Simulation summary

Within rev-vdW-DF2, trigonal Pd₃TeSSe₄ in P3m1 is found to have a volume of 20 Å3/atom.
silicon-V was studied in DFT (LDA), where its volume equals 15 Å3/atom. In experiments on Si (Fd-3m), the volume is 20.02 Å³/atom (298 K, diffraction).
trigonal TaMoSi$_2$C$_4$ in P3m1 (P3m1-ordered, unlike-pair fraction 20%) was studied in DFT-PBEsol, where its volume equals 12 Å3/atom.
trigonal Co$_2$Ga$_2$Ge in P$\bar{3}$m1 (+2% isotropic strain within the (0001) plane) was studied in N12, where its volume equals 14 Å3/atom.
cubic ordered Sn$_{0.5}$Si$_{0.5}$O$_2$ in F$\bar{4}$3m was studied in OFR2, where its volume equals 22 Å3/atom.
Within DFT-r2SCAN, monoclinic ordered HfTe$_{0.25}$Se$_{0.75}$ in C2 (-0.8% isotropic strain within the (010) plane) is found to have a volume of 20 Å3/atom.
Within DFT-r2SCAN, orthorhombic RuAlCo in Pmm2 (remark: not the ground state) is found to have a volume of 12 Å3/atom.
Within DFT-r2SCAN, monoclinic Nb$_3$MoAs$_6$ in Cm (under 6 GPa pressure) is found to have a volume of 18 Å3/atom.
trigonal In$_2$AlN$_2$As in P3m1 was studied in DFT-PBEsol, where its volume equals 17 Å3/atom.
Ga4N2AsSb in Pmm2 was studied in DFT-r2SCAN, where its volume equals 18 Å3/atom.
Within MS-PBEl, orthorhombic TiNi$_3$ in Pmmn (under 15 GPa pressure) is found to have a volume of 11 Å3/atom. Experimentally, TiNi3 (P63/mmc) at ambient pressure has a volume of 11.67 Å³/atom (diffraction).
Ti3Ru4Zn in R-3m was studied in DFT-r2SCAN, where its volume equals 14 Å3/atom.
Within MACE-MPA-0 (machine-learned potential), triclinic ordered Cd$_{0.25}$Hg$_{0.25}$Zn$_{0.5}$Te$_{0.5}$Se$_{0.5}$ in P1 is found to have a volume of 30 Å3/atom.
Within optB88-vdW, orthorhombic K$_2$VCl$_3$F in Immm (ISPIN = 1) is found to have a volume of 22 Å3/atom.
Within r2SCAN+SOC, Zr2WAl2 in P4/mbm is found to have a volume of 19 Å3/atom.
Within DFT-PBEsol, trigonal Ta$_3$Mn$_8$Mg in P3m1 is found to have a volume of 13 Å3/atom.